wurtzite zinc telluride (P63mc, hexagonal), (0001) plane strained biaxially by -1.5%
functional: DFT-LDA
calculated energy band gap: 1.14 eV
experiment: ZnTe (P63mc): band gap 2.3 eV (nanostructure, micro-photoluminescence of single nanowires at room temperature)

Ti2CGe (P63/mmc, hexagonal), in the unit cell of Ti2CSn
functional: r2SCAN meta-GGA
calculated energy band gap: 0.00 eV
experiment: unstrained Ti2CGe (P63/mmc): band gap 0 eV (a metal, no gap)

In2GaPAs2 (Cm)
functional: DFT-LDA
calculated energy band gap: 0.00 eV

LaLuAl2O6 (R32)
functional: HSE06 hybrid DFT
calculated energy band gap: 6.67 eV

Ca3BaO4 (C2/m, monoclinic), in the unit cell of SrCa3O4
functional: DFT (PBEsol)
calculated energy band gap: 2.68 eV

AlTh (Cmcm, orthorhombic), uniaxial [100] strain of +3.6%
functional: AM05
calculated energy band gap: 0.00 eV

Zn5Hg3S8 (P3m1, trigonal), (0001) plane strained biaxially by +3%
functional: PW91
calculated energy band gap: 0.54 eV

SnPbOBr2 (Immm, orthorhombic)
functional: HSE06@PBE
calculated energy band gap: 2.23 eV

Nb2TaNa3O9 (P-3m1, trigonal), (0001) plane strained biaxially by +3%
functional: HSE06@PBE
calculated energy band gap: 3.45 eV

TiGe2O6 (C222, orthorhombic)
functional: PBE0
calculated energy band gap: 6.67 eV

CaPtBi (P-6m2), at 2 GPa
functional: r2SCAN meta-GGA
calculated energy band gap: 0.00 eV

Ge2Bi2Te5 (Cm, monoclinic), (010) plane strained biaxially by +3%
functional: HSE06 hybrid DFT
calculated energy band gap: 0.52 eV

orthorhombic molybdenum trioxide, [010], [100] shear strain component = +3.6%
functional: rev-vdW-DF2
calculated energy band gap: 1.75 eV
experiment: unstrained MoO3 (orthorhombic layered, Pnma): band gap 3.0 eV

ZnMgO2 (P3m1, trigonal), (11-20) plane strained biaxially by +1.5%
functional: DFT (PBE)
calculated energy band gap: 1.62 eV
experiment: Mg0.5Zn0.5O (alloy): band gap 4.5 eV (film, metastable solid solution)

8H-silicon carbide
functional: HSE06@PBE
calculated energy band gap: 2.71 eV
experiment: band gap 2.86 eV (8H, indirect, exciton gap)

Sn3PO4F3 (R3), -1% biaxial strain in the (0001) plane
functional: DFT-LDA
calculated energy band gap: 3.60 eV
experiment: Sn3PO4F3 (R3): optical gap 4.31 eV (at room temperature, by diffuse reflectance, on a powder)

FeCdOS (R3m, rhombohedral)
functional: DFT (PBEsol)
calculated energy band gap: 0.00 eV

Sn3Ge3N8 (R3, rhombohedral), (0001) plane strained biaxially by -2.4%
functional: HSE06@PBE
calculated energy band gap: 2.07 eV

Ga2InScO6 (Cm, monoclinic)
functional: HSE06 hybrid DFT
calculated energy band gap: 3.55 eV

beta′-RuTa, (001) plane strained biaxially by +1%
functional: DFT-LDA
calculated energy band gap: 0.00 eV

ZnCdTe2 (P3m1, trigonal)
functional: GW (G₀W₀@LDA)
calculated energy band gap: 1.19 eV

Cd2SSe (P4/mmm, tetragonal), uniaxial [001] strain of -0.8%
functional: DFT (PBEsol)
calculated energy band gap: 0.00 eV

ZnHgSe2 (P3m1, trigonal), (10-10) plane strained biaxially by -0.8%
functional: DFT-LDA
calculated energy band gap: 0.00 eV

Ni2RbAs2 (I4/mmm, tetragonal)
functional: DFT (PBE)
calculated energy band gap: 0.00 eV